First-principles data

Q: What does PET-OMAD-S+D3(BJ) (machine-learned potential) give for a (1 1 0)-oriented surface of orthorhombic InLaOSe2 in Aem2 (thickness t = 5.3 Å)?
A: The surface energy is 0.8 J/m^2.

Task: estimate the PBEsol0 result for Pb substituting for Ge (site 2 of 13) in Ge13SiC2 in P1 (1 in 26) (remark: doubtful).
Answer: theoretical max. energy gap near EF 0.571 eV and theoretical energy separation between the highest filled and lowest empty states 0.571 eV

Q: What does mBEEF give for a neutral cesium vacancy (site 1 of 2) in monoclinic ThBaCs2S4 in P2/m (32-atom supercell)?
A: The theoretical max. energy gap near EF is 3.052 eV and the theoretical energy separation between the highest filled and lowest empty states is 0.000 eV.

Task: estimate the PBEsol+DMFT result for a (1 0 0)-oriented surface of orthorhombic Co2LaAsN in Cmcm (thickness t = 7.5 Å).
Answer: theoretical E_gap 0.0 eV
Measurements on bulk Co2LaAsN (Cmcm) find a band gap of 0 eV (metallic, no gap).